Compound; Symmetry; System; Functional; Remark; Result; experimental value
Cr₃Sn; Pm3̄n; -; PET-OMat-S (machine-learned potential); -; "polycrystalline longitudinal elastic wave velocity vl 6.158 km s⁻¹; transverse sound velocity vt of the polycrystalline aggregate 3.107 km s⁻¹; θD from elastic constants 434.6 K"; -
Hf₂SnSe₆; R3̄; -; HSE06+D3; -; calculated band-gap energy 0.85 eV; -
C₂₀H₁₄N₄; P1̄; external pressure of 6 GPa; G0W0+BSE; -; BSE refractive index at 589 nm 2.233; -
Ag; Fm3̄m; (110)-plane biaxial strain: -0.75%; HSE06; -; calculated band-gap energy 0.00 eV; unstrained Ag (Fm-3m): band gap 0 eV (a metal, no gap)
In₃GaPAs₃; Cm; -; PET-OMAD-S (machine-learned potential); -; ΔEf -0.22 eV atom⁻¹; -
CsVCl₃; P6₃/mmc; -; AM05+U+SOC; -; maximum absolute site-resolved orbital moment m_orb 0.037 μ_B; -
SnTa₂Se₄; C2/m; -; PET-OMat-S (machine-learned potential); -; "GH 29.98 GPa; polycrystalline Young's modulus (Hill) 76.19 GPa; Hill-averaged Poisson ratio 0.271; polycrystalline longitudinal elastic wave velocity vl 3.437 km s⁻¹; transverse sound velocity vt of the polycrystalline aggregate 1.927 km s⁻¹; θD from elastic constants 223.2 K"; -
CaSnC2O6; R-3; -; PBEsol; -; conduction-band effective mass 1.13 mₑ; -
ScTaO₄; P2₁; [100], [010] shear strain component = +4.5%; LAK; doubtful; mh* (harmonic average over directions) 3.126 mₑ; -
Sr₅N₂Se₂; C2/m; +3% biaxial (001) strain at constant perpendicular cell length; r2SCAN; -; calculated band-gap energy 1.00 eV; -
AgAlSe₂; Ama2; -; PBEsol; -; mean atomic volume 24.3 A^3/atom; AgAlSe2 (I-42d): volume 23.83 Å³/atom (diffraction)
B8AsP3Sb4; C2; -; LAK; doubtful: it includes the strain energy of another functional's geometry; ΔEf 0.05 eV atom⁻¹; -